DFT results

cubic boron arsenide (F4̄3m, No. 216), +2.4% (111) biaxial strain, out-of-plane dimension fixed | HSE06 | calculated band gap E_g: 1.8 eV [experimental value: unstrained BAs (cubic, F-43m): band gap 1.81 eV]
Al1 Ga1 O3 (R3m, No. 160) | PET-OMat-S+D3(BJ) (machine-learned potential) | atomic volume: 10 Å³/atom
antifluorite lithium oxide, ε_biax = +1.2% in the (111) plane | r2SCAN | atomic volume: 8 Å³/atom [experimental value: unstrained Li2O (Fm-3m): volume 8.18 Å³/atom (diffraction)]
Cd1 Ti2 (I4/mmm, No. 139) | PBEsol | lowest zone-centre optic mode frequency (negative when imaginary): 107.9 cm⁻¹ | phonon resistivity ρ_ph perpendicular to c at T = 300 K: 35.36 μΩ cm | ρ_ph(300 K) along c: 37.23 μΩ cm | electron-phonon mass enhancement parameter λ: 0.411 | electron mean free path λ (300 K): 6.724 nm
Al3 Pt2 (P3̄m1, No. 164), +0.5% [0001] uniaxial strain | MACE-MPA-0 (machine-learned potential) | atomic volume: 16 Å³/atom
rutile zinc fluoride, ε_biax = +2% in the (001) plane | HSE06@PBE | calculated direct band gap: 6.132 eV [experimental value: unstrained ZnF2 (P42/mnm): band gap 7.0 eV]
Ga1 Ge1 H1 Sr1 (P3m1, No. 156) | WC | calculated band gap E_g: 0.4 eV
antifluorite lithium sulfide | LDA | effective mass of electrons: 0.38 m_0